First-principles data

| Formula | Space group | Case | Method | Bulk modulus [GPa] | observed |
|---|---|---|---|---|---|
| cubic barium bismuthate | Fm-3m, No. 225 | - | r2SCAN meta-GGA | 121 | BaBiO3 (C2/m): bulk modulus 157 GPa (high-pressure X-ray diffraction) |
| NiAs-type MnSb | P63/mmc | - | r2SCAN meta-GGA | 54 | - |
| Nd4Cu5O11 | C2/m | - | r²SCAN+U | 131 | - |
| TlTeF$_{5}$ | Pnma, No. 62 | - | r²SCAN+rVV10 | 24 | - |
| thulium(III) sulfide (Tm$_{2}$S$_{3}$) | P-62m, No. 189 | - | r2SCAN meta-GGA | 23 | - |
| V$_{2}$Zn$_{3}$N$_{5}$ | Cmc2$_{1}$, No. 36 | - | r2SCAN meta-GGA | 170 | - |
| MnZn$_{4}$O$_{5}$ | R3m, No. 160 | - | r²SCAN+U | 142 | - |
| rhodium vanadate (RhVO$_{4}$) | Cmcm, No. 63 | - | r2SCAN meta-GGA | 107 | - |
| Th$_{2}$ScPN$_{2}$S | R3m, No. 160 | - | r2SCAN meta-GGA | 117 | - |
| AuHgTe$_{2}$ | C2/m, No. 12 | - | r²SCAN+rVV10 | 34 | - |
| Ta2CoB2 | Immm | - | r2SCAN meta-GGA | 287 | - |
| CrTiB$_{3}$ | Cmcm, No. 63 | without spin polarization | r2SCAN meta-GGA | 283 | - |
| LaSrLiAs$_{2}$ | P6$_{3}$mc, No. 186 | - | r²SCAN+rVV10 | 53 | - |
| rhenium diboride (ReB$_{2}$) | R-3m, No. 166 | - | r2SCAN meta-GGA | 352 | ReB2 (hexagonal ReB2, P63/mmc): bulk modulus 360 GPa (synchrotron powder XRD in diamond anvil cell) |
| MgBaNaKI$_{6}$ | Cc, No. 9 | - | r2SCAN meta-GGA | 12 | - |
| InMg$_{2}$CuTe$_{4}$ | I-42m, No. 121 | - | r2SCAN meta-GGA | 42 | - |